LaCuAl3 (space group Fmm2, no. 42); hybrid DFT (HSE06); volume 19.7 Å³ per atom
TiW2C2 (space group Immm, no. 71); PET-OMAD-S (machine-learned potential); volume 11.7 Å³ per atom
MgZn5O6 (space group P3m1, no. 156); DD-PBE0+SOC; calculated smallest direct gap 3.464 eV
zirconium silicate (space group I4_1/a, no. 88), on the lattice of ZrGeO4; hybrid DFT (HSE06); calculated band gap 5.66 eV [measured: unstrained ZrSiO4 (I41/amd): band gap = 7.1 eV (estimate from synchrotron-excited luminescence spectra)]
TaNbMoPd (space group F-43m, no. 216); WC; energy of formation -0.10 eV per atom
BaCo2GeP (space group I4mm, no. 107); hybrid DFT (HSE06); calculated band gap 0.00 eV
Mg3Hf2ZrIr3Al3 (space group Imm2, no. 44); hybrid DFT (HSE06); highest zone-centre vibration of the computed cell 373.1 cm⁻¹; energy of mixing from MgZrIrAl and MgHfIrAl in the F-43m structure -0.158 meV/atom
BaFe2SbAs (space group I4mm, no. 107); DFT-PBEsol; volume 20.6 Å³ per atom
NaRhS2 (space group P-3m1, no. 164), -1% uniaxial strain along [11-20]; DFT (r2SCAN); lowest optical phonon at the zone centre (negative if imaginary) 132.0 cm⁻¹; mean electronic relative permittivity 9.573; long-wavelength refractive index (mean over directions) 3.094
wurtzite BP (space group P63mc), -0.8% uniaxial strain along [11-20]; DFT-PBEsol; volume 11.5 Å³ per atom [measured: unstrained BP (F-43m): volume = 11.77 Å³/atom (diffraction)]
Mo3IrRuAl3 (space group P3m1, no. 156); sX-LDA; density of states within about 0.2 eV of the Fermi level 0.363 states/eV per atom
TiNbAl (space group P6_3/mmc, no. 194), +2.4% shear strain between [11-20] and [1-100]; DFT-PBEsol; lowest optical phonon at the zone centre (negative if imaginary) 116.1 cm⁻¹
NbCo3Si4 (space group R3, no. 146); DFT-PBEsol; elastic constant C33 310.2 GPa; elastic constant C44 51.56 GPa; Poisson's ratio (Hill average) 0.361; longitudinal speed of sound in a polycrystal 6.440 km/s; transverse speed of sound in a polycrystal 3.004 km/s; elastic Debye temperature 438.5 K
Ag2PbCl4 (space group C2/m); DFT (r2SCAN); energy of formation -0.93 eV per atom
FrCsPb2F6 (space group Fm-3m); DFT-PBEsol; mean electronic relative permittivity 3.139; long-wavelength refractive index (mean over directions) 1.772; birefringence (extraordinary less ordinary index) 0.000
La5AgS8 (space group F-43m); DFT-PBEsol; lowest optical phonon at the zone centre (negative if imaginary) 32.63 cm⁻¹